DFT results

Compound  Symmetry  Case  observed  Functional  Remark  Result
ZrAl2SrO6  Imm2  at 3 GPa  -  DFT (PBE)  -  cell parameter a 5.330 Å; length of lattice vector b 7.463 Å; unit cell dimension c 5.249 Å; mass density 5.230 g/cm³; mean nearest-neighbour distance 1.964 Å
Ti2HfSiO8  C2/m  +2% biaxial strain in the (001) plane, other dimensions held  -  DFT (PBE)  doubtful  average electron effective mass 1.34 m0
SiS2 (silicon disulfide)  P6_222  -  SiS2 (I-42d): volume 21.34 Å³/atom (diffraction)  PET-OMAD-S+D3(BJ) (machine-learned potential)  -  mean atomic volume 25.2 A^3/atom
TiNb2Se6  R-3  -  -  rev-vdW-DF2  -  mass density 6.071 g/cm³; mean nearest-neighbour distance 2.574 Å; cell parameter a 6.019 Å; unit cell dimension c 18.50 Å; ⟨dNN⟩ (Nb site, 6-fold coordination) 2.603 Å